DFT results

Compound & Space group & Case & Method & Remark & Result & lab value \\
\hline
In₃GaS₆ & R3, No. 146 & - & HSE06 & - & electron band mass 0.11 m_e & - \\
In₃Ga₅Sb₈ & R3m, No. 160 & - & PBEsol & - & volume 30.8 Å3/atom & - \\
Ti₃RuAg₄ & P4/mmm, No. 123 & - & r²SCAN+D3(BJ)-ATM & - & volume 16.1 Å3/atom & - \\
wurtzite CdSe & - & +2% (101̄0) biaxial strain & PBEsol+D3 & without LO-TO splitting & highest-frequency Γ mode without LO–TO splitting 189 cm^-1 & - \\
Zn₂Ga₂O₅ & R3m, No. 160 & +1.5% (101̄0) biaxial strain & HSE06 & - & strain perpendicular to the (101̄0) plane -1.598 % & - \\
NaMnSb & P4/nmm, No. 129 & -1.5% uniaxial deformation along [100] & r²SCAN+rVV10 & - & magnetic moment 0.00 μB/atom & - \\
In₂GaP₃ & I4̄m2, No. 119 & -2.25% (001) biaxial strain & r2SCAN & - & strain perpendicular to the (001) plane 2.194 % & - \\
Zn5S3Se2 & I-4m2 & - & rMS-RPBEl & - & theoretical band gap Eg 1.94 eV & - \\
MgZnCuInS4 & I-4 & - & r2SCAN & - & volumetric mass density 3.890 g/cm3; mean distance to the closest neighbouring atom 2.357 angstrom; lattice constant a 5.539 angstrom; c lattice constant 11.03 angstrom; average distance between Mg and its 4 nearest neighbours 2.445 angstrom; average distance between Zn and its 4 nearest neighbours 2.344 angstrom & - \\
Ba₂Bi₂O₅ & P2₁/c, No. 14 & - & HSE06 & - & formation energy per atom -1.90 eV atom⁻¹ & - \\
Hf₂Ti₂CN₃ & Cmmm, No. 65 & - & r²SCAN+SOC & - & formation energy per atom -1.71 eV atom⁻¹ & - \\
GaAl₄As₅ & Imm2, No. 44 & - & PBEsol & - & static relative permittivity 12.2 & - \\
BaIrNiCu & R3m, No. 160 & - & r2SCAN & - & lowest optical phonon frequency at Γ (imaginary shown as negative) 47.85 cm^-1 & - \\
C₂H₃AgClN & P2₁/m, No. 11 & 4.5 GPa & rVV10 & - & volume 11.3 Å3/atom & - \\
Ba₂CrNbSO₅ & I4mm, No. 107 & - & PBEsol+DMFT & not the ground state & max. long-lived d moment (PM state) 2.958 μ_B; maximum equal-time d-shell moment 3.121 μ_B & - \\
Ca₄Zn₃CdSi₄ & Imm2, No. 44 & - & r2SCAN & - & average distance between Cd and its 3 nearest neighbours 2.530 angstrom & - \\
Ba₂Ag₂SeTeF₂ & P4mm, No. 99 & -1.5% (100) biaxial strain & r2SCAN & - & energy relative to the unstrained structure 3.105 meV/atom; mean in-plane stress (negative in compression) -1.420 GPa & - \\
MgZnO₂ & P4̄m2, No. 115 & -3% (001) biaxial strain & HSE06 & - & theoretical lowest direct bandgap 3.405 eV & MgZnO2 (alloy, P63mc): band gap = 4.5 eV (film) \\
In₃Al₄Sb₇ & R3m, No. 160 & - & PET-OMat-S (machine-learned potential) & - & stiffness matrix element C44 19.93 GPa; VRH Poisson's ratio 0.285; empirical Vickers hardness estimate 3.354 GPa; vL (polycrystal) 3.959 km/s; shear sound speed (polycrystalline) 2.170 km/s; θD from elastic constants 225.0 K & - \\
MnPb & P2₁3, No. 198 & - & r2SCAN & - & mean density of states in a window of roughly ±0.2 eV centred on EF 0.499 states/eV per atom; degree of spin polarisation around EF -37.91 %; highest spin magnetic moment among all atomic sites 4.216 μ_B & - \\
NbTiSi & Fmmm, No. 69 & - & HSE06 & - & theoretical band gap Eg 0.00 eV & - \\
Ba₃NiO₄ & R3̄c, No. 167 & -1.2% uniaxial deformation along [112̄0] & r2SCAN & - & average lateral strain 0.404 % & - \\
Ga₂BiSb & P4̄m2, No. 115 & - & AM05 & - & highest zone-center phonon frequency of the computed cell 201.4 cm^-1; ΔH_mix relative to GaSb (F4̄3m) and GaBi (F4̄3m) 7.016 meV/atom & - \\
MgSc₂SiO₆ & R3, No. 146 & - & MGGAC & - & hole effective mass (harmonic mean over directions) 2.107 m_e & - \\